Experiment gives SnTe (Fm-3m) a volume of 31.55 Å³/atom (diffraction).
Q: What does DFT-LDA give for rocksalt SnTe?
A: The volume is 31 A^3/atom.

Q: What does GGA-PBE give for GeSi4 (C2/m)?
A: The volume is 21 A^3/atom.

Task: estimate the MACE-MPA-0+D3(BJ) (machine-learned potential) result for Sn2ZrS6 (C2/m, monoclinic).
Answer: volume 22 A^3/atom

Q: What does GGA-PBEsol give for Cs2TeSe4 (C2/m, monoclinic)?
A: The volume is 35 A^3/atom.

Q: What does SevenNet-l3i5 (machine-learned potential) give for ordered InP0.2As0.8 (R3m, rhombohedral)?
A: The volume is 29 A^3/atom.

In experiments on HfN (Fm-3m), the volume is 11.53 Å³/atom (diffraction).
Q: What does SevenNet-l3i5 (machine-learned potential) give for rocksalt HfN?
A: The volume is 12 A^3/atom.

Experimentally, Ag (P63/mmc) has a volume of 18.04 Å³/atom (diffraction).
Task: estimate the EAM (force field) result for 4H-Ag (P63/mmc).
Answer: volume 17 A^3/atom

As measured, Ru3LuB2 (P6/mmm) has a volume of 12.88 Å³/atom (diffraction).
Task: estimate the r²SCAN result for Ru3LuB2 (P6/mmm, hexagonal).
Answer: volume 13 A^3/atom

Q: What does MACE-MPA-0 (machine-learned potential) give for ZrSiGeO6 (P2, monoclinic)?
A: The volume is 19 A^3/atom.

Measurements on ZnTe (F-43m) find a volume of 28.08 Å³/atom (diffraction).
Q: What does MACE-MPA-0 (machine-learned potential) give for ZnTe (F-43m, cubic)?
A: The volume is 30 A^3/atom.

Task: estimate the r²SCAN result for GaAlAsP (I212121).
Answer: volume 22 A^3/atom

In experiments on TiPbO3 (P4mm), the volume is 12.67 Å³/atom (158 K, diffraction).
Q: What does GGA-PBE give for TiPbO3 (R3m, rhombohedral)?
A: The volume is 13 A^3/atom.